First-principles data

At the hybrid DFT (HSE06) level, hexagonal antiperovskite Ba3SbN shows a calculated min. direct gap of 1.48 eV. At the hybrid DFT (HSE06) level, CuHg2GaTe4 [I-42m] shows a calculated min. direct gap of 0.59 eV and a calculated SOC-corrected band gap of 0.30 eV. According to hybrid DFT (HSE06), Pb2CdTeO6 [C2/c] has a calculated min. direct gap of 3.82 eV. At the hybrid DFT (HSE06) level, NaSrP [P-62m] shows a calculated min. direct gap of 2.00 eV and a calculated SOC-corrected band gap of 1.99 eV. At the r²SCAN+U level, LiMnI3 [R-3] shows a calculated min. direct gap of 3.45 eV. According to hybrid DFT (HSE06), Bi2GeSe4 [R3m] has a calculated min. direct gap of 0.46 eV and a calculated SOC-corrected band gap of 0.00 eV. According to hybrid DFT (HSE06), Cu2MgSiSe3S [Cm] has a calculated min. direct gap of 2.22 eV, a density of 4.36 g/cc and an energy above the lowest-energy combination of other phases of 7 meV atom⁻¹. According to hybrid DFT (HSE06), barium hexafluorostannate [R-3] has a calculated min. direct gap of 7.84 eV. In experiments on As4O6 (Fd-3m), the band gap is 4.0 eV (senarmontite type). At the hybrid DFT (HSE06) level, cubic tetraarsenic hexoxide shows a calculated min. direct gap of 5.45 eV and a calculated SOC-corrected band gap of 5.37 eV. According to hybrid DFT (HSE06), rubidium tetracyanoplatinate(II) [Imma] has a calculated min. direct gap of 3.20 eV and a calculated SOC-corrected band gap of 3.01 eV. According to hybrid DFT (HSE06), RhTaO4 [I41md] has a calculated min. direct gap of 2.76 eV and a calculated SOC-corrected band gap of 2.72 eV. When Tl2HgSnSe4 (I-42m) is measured, the band gap is 1.26 eV and the density is 7.7871 g/cm³ (tetragonal, X-ray density). At the hybrid DFT (HSE06) level, Tl2HgSnSe4 [I-42m] shows a calculated min. direct gap of 1.30 eV, a density of 7.39 g/cc and an energy above the lowest-energy combination of other phases of 0 meV atom⁻¹. At the hybrid DFT (HSE06) level, Cu2MgSiTeSe3 [Cm] shows a calculated min. direct gap of 1.79 eV and a calculated SOC-corrected band gap of 1.70 eV. According to hybrid DFT (HSE06), CuC2H4SI [P-1] has a calculated min. direct gap of 3.88 eV. According to HSEsol, KCaBiCl6 [P-31c] has a calculated min. direct gap of 5.25 eV, a density of 2.88 g/cc and an energy above the lowest-energy combination of other phases of -2 meV atom⁻¹. At the hybrid DFT (HSE06) level, Sr2MgTeO6 [C2/m] shows a calculated min. direct gap of 4.58 eV and a calculated SOC-corrected band gap of 4.59 eV. According to hybrid DFT (HSE06), Sr2O(CN2) [R-3m] has a calculated min. direct gap of 5.05 eV. Measurements on OsAsS (P21/c) find an optical gap of 1.3 eV (298 K, approximate, diffuse reflectance). At the hybrid DFT (HSE06) level, osarsite (OsAsS) [P21/c] shows a calculated min. direct gap of 2.17 eV and a calculated SOC-corrected band gap of 1.74 eV. Experiment gives Ca2CdP2 (Cmc21) an optical gap of 1.98 eV (at an unstated temperature, by optical measurements). According to HSE06+D3, Ca2CdP2 [Cmc21] has a calculated min. direct gap of 2.13 eV, a calculated SOC-corrected band gap of 1.88 eV, a density of 3.79 g/cc and an energy above the lowest-energy combination of other phases of -29 meV atom⁻¹. At the hybrid DFT (HSE06) level, Ge4TeSe3 [Pmn21] shows a calculated min. direct gap of 0.94 eV and a calculated SOC-corrected band gap of 0.82 eV. According to hybrid DFT (HSE06), RbLiZn2O3 [P42/mnm] has a calculated min. direct gap of 3.71 eV and a calculated SOC-corrected band gap of 3.70 eV. According to hybrid DFT (HSE06), PrRhO3 [Pnma] (remark: 4f levels left out) has a calculated min. direct gap of 2.20 eV and a calculated SOC-corrected band gap of 2.19 eV. According to PBE0, KLiPbF6 [P-31c] has a calculated min. direct gap of 6.65 eV, a density of 4.05 g/cc and an energy above the lowest-energy combination of other phases of -4 meV atom⁻¹. At the hybrid DFT (HSE06) level, HfSnO4 [P2/c] shows a calculated min. direct gap of 5.31 eV, a calculated SOC-corrected band gap of 5.27 eV, a density of 8.29 g/cc and an energy above the lowest-energy combination of other phases of 28 meV atom⁻¹.